WC predicts that GeS2 [Fdd2] has a volume of 27.7 Å³ per atom. Experimentally, it has a volume of 24.82 Å³/atom (diffraction).

r2SCAN+SOC predicts that GeS2Sc4Si [I-4m2] (lattice fixed to that of Y4SiGeS2) has a density of states within about 0.2 eV of the Fermi level of 0.122 states/eV per atom.

r²SCAN gives α-Ge3N4 ((11-20) biaxial strain, ε_∥ = +3.6%, ε_⊥ = 0) an energy relative to the unstrained cell of 41.77 meV/atom and a mean in-plane stress, positive in tension of 14.00 GPa.

vdW-DF3-opt1 predicts that BNbO4 [I-4] has a volume of 17.5 Å³ per atom. In experiments on BNbO4 (I41/amd), the volume is 8.81 Å³/atom (diffraction).

r²SCAN gives Ge2In2S7 [C2/m] (remark: doubtful: it relaxed to a cell whose proportions differ from the given one's by over 8%) a mean electron mass of 0.11 electron masses.

optPBE-vdW predicts that Al4CuIr3 [P4/mmm] (lattice fixed to that of Co3CuAl4) has a density of states within about 0.2 eV of the Fermi level of 0.205 states/eV per atom.

r2SCAN-L predicts that B2LaMo2N [I4/mmm] has a volume of 13.7 Å³ per atom.

PET-MAD-S 1.6 (machine-learned potential) gives ZnTe [F-43m] (+1.6% uniaxial strain along [111], other dimensions held) an energy relative to the unstrained cell of 2.101 meV/atom and a uniaxial stress, positive in tension of 1.423 GPa.

GGA-PBEsol predicts that NaCl-type AsSn (under 2 GPa) has a lattice constant a of 5.667 Å, a density of 7.068 g/cm³, a mean distance to the nearest neighbour of 2.833 Å, a shortest distance from As to its first shell of neighbours of 2.833 Å, a longest distance from As to its first shell of neighbours of 2.833 Å and a change in volume of -2.541 %. In the lab, AsSn (Fm-3m) at ambient pressure shows a = 5.724 Å (powder X-ray diffraction).

MACE-MPA-0 (machine-learned potential) predicts that Cd6HfO8 [Fm-3m] has a shear modulus (Hill average) of 41.85 GPa, a Young's modulus (Hill average) of 111.5 GPa, an elastic constant C11 of 157.6 GPa, an elastic constant C12 of 87.20 GPa, an elastic constant C44 of 46.97 GPa and a highest zone-centre vibration of the computed cell of 570.3 cm⁻¹.

TM gives LaNiRuSi2 [I-4m2] a theoretical band gap of 0.00 eV.

SevenNet-0 (machine-learned potential) predicts that MgCdHg4Te6 [P3m1] (remark: without LO-TO splitting) has a top optical phonon of 235 cm⁻¹.

HSE predicts that Al2Lu3O2Y3 [Fmmm] (remark: doubtful: the cell and its end members may not have kept one structure) has an energy of mixing from Y3AlO and Lu3AlO in the Pm-3m structure of -5.234 meV/atom.

r2SCAN+SOC predicts that C2GaHf4P [P-6m2] has a density of states within about 0.2 eV of the Fermi level of 0.322 states/eV per atom.

HSE predicts that CdHg2Mg3S6 [C2/m] has a theoretical band gap of 2.53 eV.

PET-OMat-S (machine-learned potential) gives AlCuNi2 [I4/mmm] ((001) biaxial strain, ε_∥ = +1%, ε_⊥ = 0) a lowest optical phonon at the zone centre (negative if imaginary) of 179.9 cm⁻¹.

r²SCAN predicts that BeCl4Cu2 [I-42m] has a theoretical band gap of 2.58 eV.

r²SCAN predicts that Li4ZnAs2 [R-3m] has a mean lattice thermal conductivity at 300 K of 4.239 W/(m K), a lattice thermal conductivity across the c axis at 300 K of 4.499 W/(m K), a lattice thermal conductivity along the c axis at 300 K of 3.719 W/(m K) and a mean lattice thermal conductivity at 300 K with a single isotope of each element of 4.295 W/(m K).

r²SCAN predicts that BaGeSrZn [Amm2] has a volume of 32.5 Å³ per atom.

GGA-PBEsol gives Cd4Mg2Se5Te [P3m1] an energy of formation of -0.73 eV per atom.

r²SCAN gives ZrPtSn [F-43m] (-1.5% uniaxial strain along [001]) a density of 10.41 g/cm³, a mean distance to the nearest neighbour of 2.758 Å, a shortest distance from Zr to its first shell of neighbours of 2.758 Å, a longest distance from Zr to its first shell of neighbours of 2.758 Å and a mean transverse strain of 0.482 %.

GGA-PBEsol gives K2BaMgP2 [P-4m2] a theoretical band gap of 0.43 eV.

GGA-PBEsol predicts that BaGe4Pd2Si2Sr [Amm2] has a longitudinal speed of sound in a polycrystal of 4.663 km/s, a transverse speed of sound in a polycrystal of 2.538 km/s and an elastic Debye temperature of 310.8 K.

r²SCAN gives MgMoN2 [P63/mmc] ((11-20) biaxial strain, ε_∥ = +2.4%, ε_⊥ = 0) a mean distance to the nearest neighbour of 2.148 Å, a shortest distance from N to its first shell of neighbours of 2.135 Å and a longest distance from N to its first shell of neighbours of 2.213 Å.

GGA-PBEsol gives wolframite-type InVO4 [P2/c] a volume of 10.9 Å³ per atom. Measurements on InVO4 (Cmcm) find a volume of 13.53 Å³/atom (diffraction).

PET-OMAD-S (machine-learned potential) predicts that MoTa8W3 [Immm] has an energy of formation of -0.06 eV per atom.

PET-MAD-S 1.6 (machine-learned potential) predicts that half-Heusler MgPtSn (remark: without LO-TO splitting) has a top optical phonon of 231 cm⁻¹.

GGA-PBEsol predicts that RaP2O6 [P-31m] (on the lattice of RaAs2O6) has a lowest optical phonon at the zone centre (negative if imaginary) of 76.88 cm⁻¹, a mean electronic relative permittivity of 3.447, a long-wavelength refractive index (mean over directions) of 1.857 and a birefringence (extraordinary less ordinary index) of -0.105.

GGA-PBEsol predicts that Be5S4Te [I-4m2] (remark: without LO-TO splitting) has a top optical phonon of 629 cm⁻¹.

SCAN predicts that Ag4TiY [Cmmm] (lattice fixed to that of YScAg4) has a net moment of 0.21 μB per atom.

r²SCAN predicts that BaCuNiSi [P-6m2] has a density of 5.848 g/cm³, a mean distance to the nearest neighbour of 2.572 Å, a lattice constant a of 4.099 Å, a lattice constant c of 11.22 Å and a mean distance from the Ba site to its 14 nearest neighbours of 3.491 Å.

MACE-MPA-0 (machine-learned potential) gives BrClO2Sc2 [P4mm] (remark: without LO-TO splitting) a top optical phonon of 559 cm⁻¹.